DFT-r2SCAN predicts that monoclinic CaBi2TeSe3 [P2/m] has a net magnetic moment μ of 0.00 μB per atom.
DFT-r2SCAN gives hexagonal ScCr2Nb3N6 (scandium chromium niobium nitride) [P63/mcm] a bulk modulus K of 294 GPa.
DFT-r2SCAN gives monoclinic Ti2TaC (titanium tantalum carbide) [P21/m] a density of 8.27 g/cm³, an E_hull (compound itself excluded from the hull) of 100 meV atom⁻¹, an atomisation energy per atom of 6.70 eV/atom and a density of states at the Fermi energy of 0.70 per eV per atom.
r²SCAN+DMFT at 600 K with a fixed double counting, paramagnetic gives monoclinic NiRhSe4 (nickel rhodium selenide) [P21/c] (double counting: fixed, bands: r2scan, kelvin: 600) an Eg (DMFT, paramagnetic) of 0.0 eV, a largest long-lived local moment along one axis in paramagnetic DMFT of 0.58 μ_B and a max. local √⟨m_z²⟩ (DMFT) of 1.21 μ_B.
DFT-r2SCAN predicts that orthorhombic Y2CrNiSi4 (yttrium chromium nickel silicide) [Pmmn] has a density of 4.93 g/cm³, an E_hull (compound itself excluded from the hull) of 15 meV atom⁻¹, an atomisation energy per atom of 5.11 eV/atom and a density of states at the Fermi energy of 0.28 per eV per atom.
DFT-r2SCAN predicts that the (102) surface plane of tetragonal LaCrCoSi2 (lanthanum chromium cobalt silicide) [P4/nmm] has a surface energy per unit area of 1.52 J m⁻².
r²SCAN+rVV10 gives monoclinic In2SnS5 (indium tin sulfide) [Cm] a density of 4.54 g/cm³, an atomisation energy per atom of 3.67 eV/atom and a density of states at the Fermi energy of 0.07 per eV per atom.
DFT-r2SCAN predicts that Co3B2 [C2/m] (remark: the magnetic order is undecided) has a maximum magnetic moment on an individual atom of 1.37 μ_B, a spontaneous magnetization of 0.74 T, a magnitude of the spin polarisation of the Fermi-level density of states of 50 % and an energetic preference for ferromagnetism over the lowest-lying alternative ordering of 2 meV per magnetic atom.
DFT-r2SCAN gives Rh4O3 [Pmmm] a density of 9.39 g/cm³, an E_hull (compound itself excluded from the hull) of 82 meV atom⁻¹, an atomisation energy per atom of 4.88 eV/atom and a density of states at the Fermi energy of 0.72 per eV per atom.
r²SCAN+rVV10 predicts that orthorhombic AuSbS3 [Pbcm] has a cell volume per atom of 22.6 Å³/atom.
DFT-r2SCAN predicts that monoclinic intermetallic ScHfMn3Co [Cm] has a cell volume per atom of 15.1 Å³/atom.
r²SCAN+rVV10 predicts that monoclinic Y4As2Se3 [C2/m] has a density of 5.13 g/cm³, an E_hull (compound itself excluded from the hull) of 7 meV atom⁻¹ and an atomisation energy per atom of 5.54 eV/atom.
DFT-r2SCAN gives monoclinic Sr10Ni5O19 (strontium nickel oxide) [C2/m] (remark: the magnetic order is undecided) a maximum magnetic moment on an individual atom of 0.74 μ_B, a spontaneous magnetization of 0.08 T, a magnitude of the spin polarisation of the Fermi-level density of states of 56 % and an energetic preference for ferromagnetism over the lowest-lying alternative ordering of 0.0 meV per magnetic atom.
DFT-r2SCAN predicts that orthorhombic BaFe2S4 (barium iron sulfide) [Cccm] has an elastic shear modulus of 18 GPa and a Young's modulus E of 47 GPa.
DFT-r2SCAN predicts that orthorhombic magnesium aluminium oxide [Cmmm] has a net magnetic moment μ of 0.00 μB per atom.
DFT-r2SCAN predicts that CaV4CoInSi [Pmma] has a formation energy per atom of -0.40 eV/atom.
DFT-r2SCAN predicts that Sc3TiN4 [Cmmm] has a density of 4.59 g/cm³, an E_hull (compound itself excluded from the hull) of 3 meV atom⁻¹, an atomisation energy per atom of 6.61 eV/atom and a density of states at the Fermi energy of 0.18 per eV per atom.
DFT-r2SCAN predicts that tetragonal intermetallic LuNi4Sn2 [I4/mcm] has a cell volume per atom of 15.7 Å³/atom.
DFT-r2SCAN gives hexagonal Sr2GeO3 [P63cm] a cell volume per atom of 16.2 Å³/atom.
r²SCAN+rVV10 gives monoclinic Fe4VSe5 (iron vanadium selenide) [P21/m] a density of 5.47 g/cm³, an E_hull (compound itself excluded from the hull) of 39 meV atom⁻¹ and an atomisation energy per atom of 4.30 eV/atom.
DFT-r2SCAN gives monoclinic FeTa3N6 (iron tantalum nitride) [Cm] a maximum magnetic moment on an individual atom of 3.37 μ_B, a spontaneous magnetization of 0.04 T, a magnitude of the spin polarisation of the Fermi-level density of states of 30 % and an energetic preference for ferromagnetism over the lowest-lying alternative ordering of -146 meV per magnetic atom.
DFT-r2SCAN predicts that the (111) surface of ScFe2Ir4Zn [P4/mmm] has a surface energy per unit area of 2.40 J m⁻².
PBEsol+DMFT at 600 K, paramagnetic gives Ni2Hf3Si2O4 [I4/mmm] (double counting: following, bands: pbesol, kelvin: 600) an Eg (DMFT, paramagnetic) of 0.0 eV, a ratio of the DMFT effective mass to the band mass of 1.02, a Sommerfeld coefficient γ per formula unit from DMFT of 7.1 mJ/(mol K²), a largest long-lived local moment along one axis in paramagnetic DMFT of 0.02 μ_B and a max. local √⟨m_z²⟩ (DMFT) of 0.76 μ_B.
DFT-r2SCAN gives CaMgFeTe3 [P-1] a maximum magnetic moment on an individual atom of 3.25 μ_B, a spontaneous magnetization of 0.00 T, a magnitude of the spin polarisation of the Fermi-level density of states of 0.00 % and an energetic preference for ferromagnetism over the lowest-lying alternative ordering of -204 meV per magnetic atom.
DFT-r2SCAN predicts that trigonal intermetallic Mn4Co4Ni [P-3m1] has a net magnetic moment μ of 2.50 μB per atom.
DFT-r2SCAN predicts that CaVO3F [Pcca] has a net magnetic moment μ of 0.00 μB per atom.
DFT-r2SCAN predicts that marcasite cobalt disulphide has a computed band gap of 0.00 eV. Experimentally, CoS2 (Pa-3) has a band gap of 0 eV (a metal, no gap).
DFT-r2SCAN gives tetragonal MgZr3N4 (magnesium zirconium nitride) [I4/mmm] a net magnetic moment μ of 0.00 μB per atom.
DFT-r2SCAN predicts that monoclinic diterbium trioxide [C2/c] has a density of 7.96 g/cm³. In the lab, Tb2O3 (cubic, Ia-3) shows a density of 7.91 g/cm³ (298 K).
PBEsol+DMFT at 600 K with J = 0.55 eV and a fixed double counting, paramagnetic predicts that Co2CrGa Heusler alloy (j: 0.55, double counting: fixed, kelvin: 600) has an Eg (DMFT, paramagnetic) of 0.0 eV, a ratio of the DMFT effective mass to the band mass of 2.30, a Sommerfeld coefficient γ per formula unit from DMFT of 70.6 mJ/(mol K²), a largest long-lived local moment along one axis in paramagnetic DMFT of 1.70 μ_B and a max. local √⟨m_z²⟩ (DMFT) of 2.45 μ_B.
DFT-r2SCAN predicts that cubic intermetallic Ti2RuOs [Fm-3m] has a bulk modulus K of 247 GPa.
r²SCAN+rVV10 predicts that the (110) surface plane of orthorhombic Mg2(CH2O2N)(BO3) [Ama2] has an ionization potential (IP) of 6.09 eV.